Simulation summary

GGA-PBEsol predicts that SnClF (space group P4/nmm) has a net magnetization of 0.00 μ_B/atom.
r²SCAN+U gives Bi2NiTiO6 (space group P21/c) a largest local moment of 1.70 Bohr magnetons, a Js of 0.00 T and an energy of the lowest non-ferromagnetic order relative to the ferromagnetic state of -3.8 meV per magnetic atom.
r²SCAN+rVV10 gives TlYTe2 (space group R-3m) a minimum optical vibrational frequency of 46 cm^-1 and a highest Γ-point phonon frequency including LO–TO splitting of 195 cm^-1.
r²SCAN+rVV10 predicts that BaBiK (space group P6₃/mmc) has a net magnetization of 0.00 μ_B/atom.
an optimally tuned hybrid with spin-orbit coupling predicts that BaO₈Tl₄V₂ (space group I4₁/a) has a calculated band gap of 3.74 eV.
r²SCAN+U gives Co₂F₃Li₆NiO₆ (space group P2₁/c) a mass density of 4.26 g/cm3 and an energy relative to the most stable decomposition products of 4 meV/atom.
HSE predicts that OSr (space group P6₃/mmc) has a calculated band gap of 4.95 eV. In the lab, OSr (Fm-3m) shows a band gap of 5.7 eV.
r²SCAN+rVV10 with independent particles and HSE06's gap, at 589 nm predicts that F₅KLuNa (space group C222₁) (gap: HSE06, wavelength: 589, thickness: 500) has a n at 589 nm (for ħω < direct Eg) of 1.44 and a birefringence at 589 nm (if below the direct band gap) of 0.009.
r²SCAN gives GeLi₂MgS₄ (space group I4̄) a calculated band gap of 3.37 eV.
the Bethe-Salpeter equation (on r²SCAN's bands) gives NaInBr2 (space group R-3m) an Eb^BSE (lowest singlet exciton) of 0.424 eV, an energy of the first bright exciton relative to the lowest singlet exciton of 0.000 meV, a total oscillator strength f_tot of the first bright exciton of 5.74 per nm³ and a polarization-maximized oscillator strength of the lowest bright excitonic transition of 8.6 per nm³.
r²SCAN predicts that BiN (space group Fm-3m) has a V/N of 16.8 A^3/atom.
r²SCAN+rVV10 gives InPb₂Sn₂ (space group I4/mmm) a net magnetization of 0.00 μ_B/atom.
r²SCAN+rVV10 predicts that SrPdBi (space group Pnma) has a mass density of 8.59 g/cm3, an energy relative to the most stable decomposition products of -25 meV/atom, a cohesive energy of 3.81 eV/atom and a density of states at the Fermi level of 0.56 per eV per atom.
GGA-PBEsol gives GeScSi (space group Cmcm) a formation energy per atom of -0.64 eV/atom.
r²SCAN gives Be₂P₂Sc (space group P3̄m1) a V/N of 14.1 A^3/atom.
r²SCAN gives As₂LiO₇P (space group P2₁) a mass density of 3.29 g/cm3 and a cohesive energy of 4.54 eV/atom.
r²SCAN+rVV10 gives CaMgGe (space group Pnma) an electron effective mass for density of states calculations of 1.26 m0, a minimum directional electron effective mass of 0.36 m0, a m*e along the heaviest axis of 1.53 m0, a vertical energy gap from the conduction band edge to the next band up of 0.00 eV, a m*_DOS,h of 0.39 m0 and a smallest principal effective mass of holes of 0.14 m0.
HSE gives Ag2PdCl4 (space group P4/mmm) a calculated minimum direct band gap of 2.33 eV.
HSE gives O₅STi (space group P2₁2₁2₁) a calculated minimum direct band gap of 4.34 eV.
r²SCAN gives CaNiSi₃ (space group I4mm) a mass density of 3.82 g/cm3, an energy relative to the most stable decomposition products of 13 meV/atom, a cohesive energy of 4.64 eV/atom and a density of states at the Fermi level of 0.27 per eV per atom.
r²SCAN predicts that Ge₃K₂LuZn₃ (space group P3m1) has an intermediate-to-minimum plasma frequency ratio of 12.4.
rev-vdW-DF2 gives F₂Ge (space group P2₁2₁2₁) a formation energy per atom of -2.17 eV/atom. Experiment gives it a formation enthalpy of -157.3 kcal/mol (single crystal, 298 K, fluorine bomb calorimetry).
r²SCAN+rVV10 predicts that rhombohedral Sb₂Se₃ has a formation energy per atom of -0.27 eV/atom. As measured, Sb2Se3 (orthorhombic, Pnma) has a formation enthalpy of -127 kJ/mol.
r²SCAN+rVV10 predicts that Mg₂P₂Se₆ (space group P2) has a formation energy per atom of -0.68 eV/atom.